DFT results

rev-vdW-DF2 run on TiReS4 [P-3m1, #164], at 2 GPa finished: atomic volume = 17.6 Å³/atom
r2SCAN run on Pd8AuGe2 [C2/m], -3% biaxial strain in the (001) plane finished: atomic volume = 15.0 Å³/atom
r2SCAN run on Ag2ZnSiS4 [Pc, #7], -1.5% uniaxial strain along [010] finished: atomic volume = 20.7 Å³/atom
WC run on beta-FeSi2 finished: average electron effective mass = 5.68 m₀
PBEsol run on Ba2Zn2PSbO [Cm], on the lattice of Ba2Zn2PAsO (remark: doubtful: the gap is so narrow that the bands may be inverted) finished: orientationally averaged effective hole mass (harmonic average) = 0.201 m₀
HSE06@PBE run on SnSi3O8 [C2, #5], +4.5% biaxial strain in the (001) plane (remark: doubtful: the cells may differ in a second way, such as a distortion that only some of them made, so their differences needn't come from the stated change) finished: theoretical band gap Eg = 5.49 eV
r2SCAN run on Ga3Al5PAs7 [Pm], +0.8% uniaxial strain along [001] finished: orientationally averaged effective hole mass (harmonic average) = 0.230 m₀, strain energy = 0.600 meV per atom, tension-positive uniaxial stress = 1.111 GPa
HSE06 run on LiNbO3-type ZnGeO3, at 1.5 GPa finished: volume change = -0.656 %
PBEsol run on HgGa6Al [P4/mmm, #123], at 10 GPa finished: atomic volume = 16.2 Å³/atom
PBEsol run on In4Ga2AlP7 [R3m, #160] finished: lowest optical-branch frequency at the BZ center (negative for an imaginary mode) = 33.48 cm^-1
HISS run on V5Mo4 [P-3m1, #164] finished: atomic volume = 13.9 Å³/atom
SCAN run on Ag4Cd2SnGeS8 [Pm, #6] finished: orientationally averaged effective hole mass (harmonic average) = 0.427 m₀
WC run on Y3NiZn2Al3 [P-62m, #189] finished: DOS near EF (about ±0.2 eV) = 0.696 states/eV per atom
HSE06+D3 run on Bi2Sb4SeTe8 [Cm, #8], +2.4% biaxial strain in the (001) plane finished: lattice parameter along the a axis = 22.77 Å, b = 4.378 Å, unit-cell edge length c = 11.19 Å, calculated density = 6.702 g/cc, average nearest-neighbor distance = 2.988 Å, shortest Sb–neighbor distance in the first coordination shell = 2.718 Å
HSE06 run on AmO2 [I41/amd, #141] finished: highest spin magnetic moment among all atomic sites = 5.202 μ_B
MEAM (force field) run on MnFe5Co2 [I4/mmm] finished: lowest optical-branch frequency at the BZ center (negative for an imaginary mode) = 64.46 cm^-1
r2SCAN run on WNi4Pd2Zn [P-4m2] finished: calculated density = 11.57 g/cc, average nearest-neighbor distance = 2.576 Å, lattice parameter along the a axis = 3.675 Å, unit-cell edge length c = 7.405 Å, W-site bond length averaged over the 12 nearest neighbours = 2.593 Å
LDA run on SnS [P21/m] finished: atomic volume = 22.3 Å³/atom; vs experiment: SnS (Pnma): volume = 24.54 Å³/atom (diffraction)
PBEsol run on Y3TaO7 [Cmcm, #63] finished: orientationally averaged effective hole mass (harmonic average) = 1.734 m₀
r2SCAN run on PtTi4Al5 [P4/m], +2.4% uniaxial strain along [001] finished: avg. transverse strain εT = -0.968 %
rVV10 run on Fe6Co [R-3m, #166], at 1.5 GPa finished: total magnetic moment per atom = 2.24 μ_B/atom
r2SCAN run on NbSb [P213, #198] finished: bulk modulus K = 143 GPa
r2SCAN run on Sr3SiO [Pnma, #62], +2.4% biaxial strain in the (001) plane finished: lattice parameter along the a axis = 7.324 Å, b = 10.35 Å, unit-cell edge length c = 7.025 Å, calculated density = 3.828 g/cc, average nearest-neighbor distance = 2.706 Å, shortest Si–neighbor distance in the first coordination shell = 3.200 Å; vs experiment: Sr3SiO (Pnma): a = 7.117, b = 10.074, c = 7.125 Å (diffraction, on the paper's own axes)
PBEsol run on 15R-SiC, -0.8% uniaxial strain along [1-100] finished: atomic volume = 10.3 Å³/atom; vs experiment: unstrained SiC (P3m1): volume = 10.35 Å³/atom (diffraction)
SG4 run on La3Ag2NiGa2Sn [Imm2, #44] finished: DOS near EF (about ±0.4 eV) = 0.695 states/eV per atom
WC run on Fe7Al2 [P-3m1, #164] finished: DOS near EF (about ±0.2 eV) = 0.883 states/eV per atom, DOS spin polarization near EF = -16.94 %, highest spin magnetic moment among all atomic sites = 2.249 μ_B, E_MCA (positive: easy axis, negative: easy plane) = 0.015 meV per atom, uniaxial magnetocrystalline anisotropy constant Ku (positive for easy axis) = 0.206 MJ/m³, atomic orbital magnetic moment (most magnetic element) = 0.059 μ_B
HSE06+D3(BJ) run on Sb [Imma] finished: atomic volume = 28.3 Å³/atom; vs experiment: Sb (R-3m): volume = 29.99 Å³/atom (78 K, diffraction)
SevenNet-l3i5 (machine-learned potential) run on Sc6AsN5 [P31m, #157] finished: E_f = -1.54 eV per atom
r2SCAN run on CaMo2O5 [Pmmn] finished: DOS near EF (about ±0.4 eV) = 0.407 states/eV per atom
vdW-DF-cx run on PbFCl-type BiOBr (remark: doubtful: it relaxed to a cell whose proportions differ from the given one's by over 8%) finished: orientationally averaged effective hole mass (harmonic average) = 1.073 m₀
HSE06 run on Nb3VCr2Co2 [Fmm2, #42] finished: theoretical band gap Eg = 0.00 eV
MVS run on Sc4NiPt2Pd [R-3m, #166] finished: DOS near EF (about ±0.2 eV) = 0.637 states/eV per atom